formula; symmetry; system; theory; result; expt.
(100) PbCdTe2 surface; Pmn2_1; slab thickness = 6.8 Å; PET-OMAD-S (machine-learned potential); surface energy 0.42 J/m^2; -
ordered W0.5Mo0.5Se2; P-6m2; -1.2% biaxial strain in the (0001) plane; HSE06 hybrid DFT; "theoretical largest gap near EF 1.336 eV; theoretical HOMO-LUMO energy gap ΔEHL 1.336 eV"; W0.5Mo0.5Se2 (monolayer, P63/mmc): optical gap 1.57 eV (monolayer, 300 K, photoluminescence)